[r2SCAN+U] triclinic Ca8GaCr7F40 (space group #2): theoretical density = 3.18 g/cm3, E_compound − E_competing phases = 6 meV per atom
[r2SCAN+rVV10] monoclinic LiCuCl4 (space group #14): volume = 20.3 Å³/atom
[r2SCAN meta-GGA] 9R-barium manganite (space group #166): shear modulus = 69 GPa, E = 173 GPa
[r2SCAN+rVV10] monoclinic Ca16LuBi31O64 (space group #8) (remark: with spin-orbit coupling): E_compound − E_competing phases = 42 meV per atom
[r2SCAN+rVV10, against HSE06's band edges] orthorhombic tetraarsenic triselenide (space group #62), H interstitial (H_i) (remark: relaxed again to a volume 10% larger than its try's): energy separation between the deepest defect level and the nearest band edge = 0.91 eV, donor level below the CBM = 1.13 eV, acceptor level above the VBM = 1.24 eV, H⁺ interstitial formation energy at the valence band edge = 0.77 eV
[HSE06+D3] orthorhombic Cd4Te3Se (space group #25): theoretical energy band gap = 1.48 eV
[BEEF-vdW against the same mixture relaxed again] monoclinic Pd7Au5 (space group #12), compare: mixture: BEEF-vdW decomposition energy ΔE_d (compound minus competing-phase mixture) = 30 meV per atom
[the study of doping limits (r2SCAN, against HSE06's band edges)] SrGaGeH (space group P3m1): depth of the n-type pinning level below the bottom of the conduction band = 0.08 eV, VBM-referenced Fermi energy at the hole-doping limit = 0.35 eV, larger of the doping-limit offsets E_C − E_lim(n) and E_lim(p) − E_V = 0.35 eV
[HSE06 hybrid DFT] orthorhombic Sc2TeS2 (space group #70): theoretical energy band gap = 0.68 eV
[a learned potential, in random cells that it relaxed and DFT didn't] Heusler Pd2ZrIn, pair: In Zr: ordering energy from a machine-learning potential, with cells relaxed by the potential rather than by DFT = 129 meV per atom
[HSE06 hybrid DFT] Hg2Ru2O7 pyrochlore: theoretical E_g (direct) = 1.22 eV
[r2SCAN meta-GGA] alpha-Sr2GeN2, spin polarization neglected: theoretical density = 4.91 g/cm3, cohesive energy = 4.23 eV atom⁻¹, DOS at the Fermi level = 0.032 per eV per atom
[r2SCAN meta-GGA] rhombohedral Ba9Y2Si6O24 (space group #148), neutral vacancy on the O sublattice (V_O), O-rich growth conditions: E_form = 5.80 eV
[r2SCAN+rVV10] tetragonal Ag2BeGeSe4 (space group #82), neutral vacancy on the Se sublattice (V_Se): vacancy-induced change in total magnetic moment = 0.00 μB
[r2SCAN meta-GGA] (10-13)-oriented trigonal Sc2Ir3Al surface (space group #164): specific surface energy = 2.28 J/m^2
[r2SCAN meta-GGA] monoclinic strontium aluminate (space group #14): net magnetization = 0.00 Bohr magnetons per atom
[r2SCAN meta-GGA] (210)-oriented B2 ZrPd surface: specific surface energy = 1.72 J/m^2
[r2SCAN meta-GGA] orthorhombic Y3AlSe6 (space group #36): electronic part of the relative permittivity at the r²SCAN level = 6.57
[r2SCAN meta-GGA] (100)-oriented tetragonal Zr2AlSi2 surface (space group #127): work function = 4.26 eV
[band alignment (HSE06, as a correction to r2SCAN+rVV10)] (001)-oriented monoclinic Li2ZrS3 surface (space group #12), against: Si (remark: about 1.1 eV more on a face of like energy): lowest barrier to carrier injection from silicon with the HSE06 hybrid functional = -0.61 eV
[r2SCAN+rVV10] tetragonal Hg2GeSe4 (space group #82), neutral vacancy on the Se sublattice (V_Se): vacancy-induced change in total magnetic moment = 0.00 μB
[r2SCAN meta-GGA] orthorhombic Sc4CoAs (space group #62): ΔE_f = -0.62 eV atom⁻¹
[r2SCAN+rVV10] Ti2MoPd (space group P4/mmm), (001) surface: specific surface energy = 2.21 J/m^2
[r2SCANh] delafossite AgFeO2 (space group R-3m): theoretical energy band gap = 2.04 eV; vs experiment: optical gap = 1.82 eV (3-layer polytype, powder, diffuse reflectance)